formula, space group, case, functional, computed band gap [eV], lab value
SnWO4, Cmmm, -, DFT-HSE06, 0.00, "SnWO4 (β, cubic, P213): band gap = 2.6 eV"
BiInO3, Pnma, -, HSE12, 4.06, -
AgYTe2, P-421m, -, evGW0@r²SCAN, 1.67, -
AlGaAgRu, F-43m, -, DFT-HSE06, 0.00, -
PdSrP, I41md, -1% uniaxial strain along [100], SG4, 0.00, -
MnVCs2F6, Fm-3m, -, DFT-r2SCAN, 2.46, -
Lu2Y2GaN5, R-3m, -, DFT-r2SCAN, 0.76, -
AgYCaSrSe4, P2/m, +0.8% biaxial strain in the (001) plane, DFT-HSE06, 1.85, -
AlTaZr4, Amm2, -, DFT-HSE06, 0.00, -
BeK2O2, I4/mmm, -, evGW@r²SCAN, 6.21, -
Cu2RbCs3AsP, Pm, -, DFT-HSE06, 1.55, -
RhK2CsCl6, R-3, at 6 GPa, DFT-HSE06, 3.63, -
MoAuZn, P4mm, -, HISS+SOC, 0.00, -
Ti3Mo2Al, P4/mmm, -, HSEsol, 0.00, -
LiC2S2, C2/m, -, DFT-PBEsol, 0.76, -
InAl2P2As, Cm, on the lattice of InAl2P2Sb, TPSSh, 2.03, -
Al2BAs2Sb, Imm2, -, WC, 0.74, -
ordered Ga0.6Al0.4N, Imm2, -, GW (G0W0@r²SCAN), 4.15, "Ga0.6Al0.4N (alloy, wurtzite, P63mc): band gap = 4.22 eV (film, 295 K, optical transmission)"
Au2MgS4, I41/a, -, optPBE-vdW, 0.65, -
FeB2, Pmmn, -, r²SCAN+SOC, 0.00, -
Al3YN4, Pmm2, -, DFT-HSE06, 3.10, -
InPt4Cd3, I4/mmm, -, HSE12, 0.00, -
WScN3, P21/m, on the lattice of YWN3, DFT-HSE06, 2.32, -
PdPtTi4, P4/mmm, -, DFT-HSE06, 0.00, -
Sn4CoFe, I422, -, vdW-DF-C09, 0.00, -
NbTiO4, I-4m2, +2% uniaxial strain along [001], DFT-HSE06, 0.00, -
PbZrHf, P4/nmm, -, AM05, 0.00, -
AlInPSb, R3m, on the lattice of GaAlPSb, LAK, 0.25, -
ordered PtSe1.2Te0.8, P3m1, at 1.5 GPa, r²SCAN+D3(BJ), 0.00, -
Ta2Lu4ScYO14, C2/m, -, DFT-r2SCAN, 3.61, -
Cd2Ge2PSbAs2, C2, -, DFT-HSE06, 0.55, -
Cu2SiTe2S, Cm, -, HISS+SOC, 0.00, -